orthorhombic C4H6O2 in Fdd2, at 2 GPa; rVV10; hole mass (harmonic mean over directions): 4.673 m_e
orthorhombic GaCuZn2Se4 in Amm2; r2SCAN; volume: 22 Å³/atom
2Ha-tantalum diselenide, +2.4% uniaxial strain along [1-100]; rVV10; volume: 23 Å³/atom [lab value: unstrained TaSe2 (P63/mmc): volume = 21.58 Å³/atom (diffraction)]
tetragonal Ga2Ru4MnMg in P4/mmm, at 2.5 GPa; PBEsol+DMFT; calculated band gap: 0.0 eV